Compound & Space group & Case & Theory & Remark & Result & expt. \\
\hline
ordered Mg0.75Zn0.25S & Cmmm, no. 65 & - & DFT-PBEsol & - & unit-cell edge length a 7.263 angstrom; b 10.30 angstrom; unit cell dimension c 3.634 angstrom & - \\
ordered Zr0.5Ti0.5SSe & P3m1, no. 156 & Br_S center (next to 3 Ti), on 1 of 8 sublattice sites & r2SCAN+D3(BJ) & - & unit-cell edge length a 3.623 angstrom; unit cell dimension c 11.99 angstrom; average of the 3 shortest interatomic distances from the doping site 2.709 angstrom; volume change per atom 1.619 % & - \\
Ta & Im-3m, no. 229 & Zr_Ta center, 12.5% Zr substitution & DFT-PBEsol & - & unit-cell edge length a 3.307 angstrom; average of the 8 shortest interatomic distances from the doping site 2.864 angstrom; volume change per atom 2.310 % & - \\
ordered Sn0.75Ge0.25O2 & Immm, no. 71 & F_O center (site 1 of 3), on 1 of 16 sublattice sites & DFT-r2SCAN & - & unit-cell edge length a 6.344 angstrom; b 6.622 angstrom; unit cell dimension c 6.739 angstrom; average of the 3 shortest interatomic distances from the doping site 2.203 angstrom; volume change per atom 3.132 % & - \\
ordered InGa0.5Al0.5O3 & R3, no. 146 & - & DFT-PBEsol & - & unit-cell edge length a 5.236 angstrom; unit cell dimension c 13.76 angstrom & - \\
stannite-type Cu2ZnSnSe4 & - & Ni_Cu center, on 1 of 8 sublattice sites & DFT-PBE & - & unit-cell edge length a 5.747 angstrom; unit cell dimension c 11.56 angstrom; average of the 4 shortest interatomic distances from the doping site 2.352 angstrom; volume change per atom -0.461 % & - \\
Ti2Te2P & R-3m, no. 166 & - & r2SCAN+D3(BJ) & - & unit-cell edge length a 3.627 angstrom; unit cell dimension c 28.69 angstrom; theoretical density 5.819 g/cm^3; average nearest-neighbor distance 2.591 angstrom; mean interlayer spacing ⟨d⟩ 9.565 angstrom & a = 3.639, c = 28.488 Å (3R-Ta2CS2 type, hexagonal setting, powder X-ray diffraction) \\
Pb3SSe2 & I4/mmm, no. 139 & P_Se center, on 1 of 10 sublattice sites & DFT-r2SCAN & - & unit-cell edge length a 4.305 angstrom; unit cell dimension c 18.23 angstrom; average of the 6 shortest interatomic distances from the doping site 2.922 angstrom; volume change per atom -1.436 % & - \\
chalcopyrite BeSiN2 & I-42d, no. 122 & - & DFT-r2SCAN & - & unit-cell edge length a 4.054 angstrom; unit cell dimension c 8.120 angstrom & - \\
In2GaAs2Sb & P3m1, no. 156 & - & DFT-r2SCAN & - & unit-cell edge length a 4.326 angstrom; unit cell dimension c 10.66 angstrom & - \\
TiNbSi4 & Amm2, no. 38 & - & DFT-PBEsol & - & unit-cell edge length a 3.575 angstrom; b 3.524 angstrom; unit cell dimension c 13.58 angstrom; theoretical density 4.912 g/cm^3; average nearest-neighbor distance 2.501 angstrom; separation of the closest pair of atoms 2.408 angstrom & - \\
ReNCl4 & I4 & - & rev-vdW-DF2 & - & unit-cell edge length a 8.208 angstrom; unit cell dimension c 3.991 angstrom & a = 8.267, c = 4.051 Å (crystal structure determination) \\
CdI2-type FeI2 & - & In_Fe center, on 1 of 8 sublattice sites & rev-vdW-DF2 & - & unit-cell edge length a 4.022 angstrom; unit cell dimension c 6.633 angstrom; average of the 6 shortest interatomic distances from the doping site 2.940 angstrom; volume change per atom 3.222 % & - \\
TaPO5 & C2/c & Sn substituting for P, 1 in 4 & DFT-r2SCAN & - & unit-cell edge length a 7.689 angstrom; b 7.358 angstrom; unit cell dimension c 7.588 angstrom; average of the 4 shortest interatomic distances from the doping site 1.922 angstrom; volume change per atom 4.103 % & - \\
double perovskite Ba2LiOsO6 & - & - & DFT-PBE & - & unit-cell edge length a 8.182 angstrom & a = 8.083 Å (90 K, time-of-flight neutron powder diffraction) \\
chalcopyrite AgAlSe2 & I-42d & Hg substituting for Al, 1 in 8 & DFT-PBE & - & unit-cell edge length a 6.017 angstrom; unit cell dimension c 11.36 angstrom; average of the 4 shortest interatomic distances from the doping site 2.673 angstrom; volume change per atom 1.756 % & - \\
ordered W0.5Mo0.5S1.5Se0.5 & P3m1, no. 156 & Bi_Mo center, 11.1% Bi substitution & PBE+D3(BJ) & - & unit-cell edge length a 3.232 angstrom; unit cell dimension c 12.13 angstrom; average of the 6 shortest interatomic distances from the doping site 2.653 angstrom; volume change per atom 2.222 % & - \\
LiCd5O3F5 & R3m & Ga substituting for Cd (next to 1 F and 3 O), 1 in 10 & DFT-PBEsol & - & unit-cell edge length a 6.567 angstrom; unit cell dimension c 16.18 angstrom; average of the 4 shortest interatomic distances from the doping site 1.892 angstrom; volume change per atom -3.684 % & - \\
Ba2TiMnO6 & Fm-3m, no. 225 & - & DFT-PBEsol & not the ground state & unit-cell edge length a 7.835 angstrom & - \\
Sb3GaSe4Te2 & - & P substituting for Se (site 1 of 4) in a sheet, 1 in 8 & DFT-PBE & - & unit-cell edge length a 4.052 angstrom; b 6.914 angstrom; z_max − z_min of the atomic positions 7.696 angstrom; average distance from the dopant site to its nearest neighbor 2.404 angstrom; relative change in area per atom 1.181 % & - \\
HfTaTe4 & P2/m, no. 10 & - & rev-vdW-DF2 & - & unit-cell edge length a 6.583 angstrom; b 3.793 angstrom; unit cell dimension c 6.741 angstrom; angle β between the conventional lattice vectors a and c 90.03 deg & - \\
Al4C3 & C2/m, no. 12 & Pb_Al center (site 1 of 2), biaxial ε∥ = +1.2% on (11-20), doping level 1/16 & DFT-PBE & - & unit-cell edge length a 5.879 angstrom; b 3.420 angstrom; unit cell dimension c 8.698 angstrom; average of the 4 shortest interatomic distances from the doping site 2.231 angstrom; volume change per atom 2.312 % & - \\
Mg2YB6 & P2/m, no. 10 & Hf_Y center, on 1 of 4 sublattice sites & DFT-PBEsol & - & unit-cell edge length a 3.142 angstrom; b 3.607 angstrom; unit cell dimension c 8.202 angstrom; average of the 12 shortest interatomic distances from the doping site 2.516 angstrom; volume change per atom -2.002 % & - \\
TiO2 & P6422, no. 181 & F_O center, 16.7% F substitution & DFT-r2SCAN & doubtful & unit-cell edge length a 5.759 angstrom; unit cell dimension c 6.230 angstrom; volume change per atom 0.773 % & - \\